Simulation summary

PBEsol predicts that In2RuZr6 (P-62m, no. 189) has an average volume per atom of 21.2 A^3/atom.
PBEsol gives selenium(IV) oxide (Ima2, no. 46) an average volume per atom of 16.7 A^3/atom. In experiments on SeO2 (P42/mbc), the volume is 14.65 Å³/atom (173 K, diffraction).
PET-OMAD-S (machine-learned potential) predicts that AuMgAs (P6_3mc, no. 186) has an average volume per atom of 19.2 A^3/atom.
HISS predicts that SnMgSSe (C2/m, no. 12) has an average volume per atom of 22.7 A^3/atom.
OFR2 gives In2CuAgTe4 (I-4, no. 82) (at p = 2 GPa) an average volume per atom of 30.1 A^3/atom.
HISS predicts that magnesium methanide (Fm-3m, no. 225) has an average volume per atom of 13.0 A^3/atom.
PBEsol predicts that In2Cu2Co (P3m1, no. 156) (at p = 4 GPa) has an average volume per atom of 15.3 A^3/atom.
r2SCAN gives FeFrF6 (R-3m, no. 166) an average volume per atom of 18.1 A^3/atom.
PBEsol predicts that ordered Mg0.5Hg0.5S (P3m1, no. 156) (under uniaxial strain of +0.75% in the [1-100] direction) has an average volume per atom of 24.0 A^3/atom.
r2SCAN predicts that AlGa4As3Sb2 (R3m, no. 160) has an average volume per atom of 25.2 A^3/atom.
SCAN+rVV10 gives ZnRuZr (P-62m, no. 189) an average volume per atom of 16.3 A^3/atom.
PBEsol gives GaCuC4P3N (R3m, no. 160) (remark: doubtful: it relaxed to a cell whose proportions differ from the given one's by over 8%) an average volume per atom of 24.5 A^3/atom.